DFT-PBE gives ordered W0.25Mo0.75N (P2/m) (+1% uniaxial deformation along [010]) a volume of 10.1 Å³ per atom.

DFT-PBE predicts that TiPtSi2 (Pmn21) (-3% biaxial strain in the (100) plane) has a volume of 14.2 Å³ per atom.

DFT-PBE gives cubic perovskite cesium cadmium fluoride (Pm-3m) (-1.6% (001) biaxial strain) (remark: doubtful) a hole mass (harmonic mean over directions) of 1.028 m_e.

DFT-PBEsol gives ordered Ga0.5Al0.5P (Pmc21) a hole mass (harmonic mean over directions) of 0.343 m_e.

rev-vdW-DF2 gives TaSnPtS6 (P3m1) (external pressure of 1 GPa) a volume of 19.8 Å³ per atom.

vdW-DF2 predicts that LaRh5 (P6/mmm) (constrained to the LaCo5 lattice) has a density of states within about 0.2 eV of the Fermi level of 1.096 states/eV per atom.

DFT-PBEsol gives TiHf2NbC4 (C2/m) a density of states within about 0.2 eV of the Fermi level of 0.235 states/eV per atom.

rSCAN predicts that Zn2GeTe3 (P3m1) (remark: doubtful: it includes the strain energy of another functional's geometry) has a formation energy of -0.27 eV per atom.

DFT-PBE predicts that FeCoPtNi (Pmmm) (+1.5% (001) biaxial strain) has a lattice constant a of 3.699 Å, a lattice constant b of 3.717 Å, a lattice constant c of 3.680 Å, a density of 12.09 g/cm³, a mean distance to the nearest neighbour of 2.609 Å and a shortest distance from Ni to its first shell of neighbours of 2.609 Å.

PBE+D3(BJ) gives HfTe2 (P-3m1) a resistivity times mean free path, ρλ (in the basal plane) of 25.28 10⁻¹⁶ Ω m² and a resistivity times mean free path, ρλ (along c) of 78.16 10⁻¹⁶ Ω m².

RPBE predicts that fcc iridium (Fm-3m) (external pressure of 1.5 GPa) has a volume of 14.6 Å³ per atom. When Ir (Fm-3m) at ambient pressure is measured, the volume is 14.15 Å³/atom (diffraction).

PET-OMat-S (machine-learned potential) gives nickel aluminate spinel (+1.5% uniaxial deformation along [110]) an energy relative to the unstrained cell of 1.336 meV/atom and a uniaxial stress, positive in tension of 3.070 GPa.

DFT-PBEsol gives Li8HfO6 (R-3) (-0.8% biaxial strain in the (0001) plane) a volume of 8.7 Å³ per atom.

WC gives CoPb (Pm-3m) a net magnetic moment of 0.46 μB per atom.

DFT-PBE predicts that baddeleyite-type titanium dioxide (P21/c) (remark: doubtful) has a hole mass (harmonic mean over directions) of 2.520 m_e. In experiments on TiO2 (anatase, I41/amd), the hole mass is 0.8 m_e (298 K).

DFT-PBEsol gives Si3C (R3m) (-3% uniaxial strain along [0001], other dimensions held) (remark: doubtful: the k-mesh, or the interpolation on it, may be too coarse) a mean distance to the nearest neighbour of 1.986 Å, a shortest distance from C to its first shell of neighbours of 1.875 Å and a longest distance from C to its first shell of neighbours of 1.969 Å.